WC run on Rb2NaInF6 [Fm-3m] finished: calculated energy band gap = 5.5 eV
HSE06 run on B3N2As [I-4m2], -2% uniaxial strain along [100] finished: calculated energy band gap = 1.1 eV
GW (G₀W₀@PBE) run on zinc-blende ZnS finished: calculated energy band gap = 3.4 eV; vs lab value: band gap 3.54 eV (zincblende, 300 K, direct)
rev-vdW-DF2 run on kotulskite (PdTe) [P63/mmc] finished: calculated energy band gap = 0.0 eV; vs lab value: band gap 0 eV (NiAs type, a metal, no gap)
HSE06 run on CsNaI2 [P4/mmm] finished: calculated energy band gap = 4.1 eV
PBEsol run on calcite-type InBO3 finished: calculated energy band gap = 2.9 eV; vs lab value: band gap 5.3 eV (calcite type, powder)
HSE06@PBE run on ordered Cd0.25Zn0.75Se [Cm] finished: calculated energy band gap = 2.0 eV; vs lab value: Cd0.25Zn0.75Se (alloy, F-43m): band gap 2.46 eV (film, 15 K, photoluminescence)
HSE03 run on rutile GeO2, +1.5% biaxial strain in the (001) plane finished: calculated energy band gap = 3.2 eV; vs lab value: unstrained GeO2 (rutile, P42/mnm): band gap 4.6 eV (single crystal, spectroscopic ellipsometry)
HSE06@PBE run on quartz (SiO2) [P3121], at 8 GPa finished: calculated energy band gap = 8.2 eV; vs lab value: SiO2 (quartz, P3121) at ambient pressure: band gap 9.0 eV (approximate)
HSE06@PBE run on MgZn2O3 [I-4m2] finished: calculated energy band gap = 3.2 eV; vs lab value: MgZn2O3 (alloy, P63mc): band gap 3.99 eV (film, optical transmission)
PBEsol run on ZrTa2C3 [I4/mmm] finished: calculated energy band gap = 0.0 eV
PBEsol run on 2H-GeC, at 1.5 GPa finished: calculated energy band gap = 2.3 eV
LDA run on antifluorite Li2S finished: calculated energy band gap = 3.1 eV
r²SCAN+rVV10+SOC run on Hf2AlNbN4 [I-4m2] finished: calculated energy band gap = 0.0 eV
PBEsol run on ordered Hg0.5Zn0.5S0.5Se0.5 [R3m] finished: calculated energy band gap = 0.0 eV
PBEsol run on MAX-phase Ti2CGe, at 9 GPa finished: calculated energy band gap = 0.0 eV; vs lab value: Ti2CGe (P63/mmc) at ambient pressure: band gap 0 eV (a metal, no gap)
LDA run on MoTiN2 [R3m] finished: calculated energy band gap = 0.0 eV
HSE06@PBE run on sphalerite ZnSe finished: calculated energy band gap = 2.4 eV; vs lab value: band gap 2.67 eV (zincblende)
B3LYP run on BaTiF6 [R-3m], on the lattice of BaGeF6 finished: calculated energy band gap = 6.7 eV
HSE06 run on YGaN2 [P-4m2] finished: calculated energy band gap = 1.5 eV
PBE run on Al3NP2 [P3m1] finished: calculated energy band gap = 0.2 eV
revPBE run on rock-salt BaSe finished: calculated energy band gap = 2.0 eV; vs lab value: band gap 3.42 eV (NaCl structure, 2 K, indirect, X-Gamma)
GW (G₀W₀@PBE) run on wurtzite AlN [P63mc], at 1.5 GPa finished: calculated energy band gap = 5.7 eV; vs lab value: AlN (2H, P63mc) at ambient pressure: band gap 6.2 eV (direct)
GLLB-SC run on alpha-KHF2 [I4/mcm], at 8 GPa finished: calculated energy band gap = 14.0 eV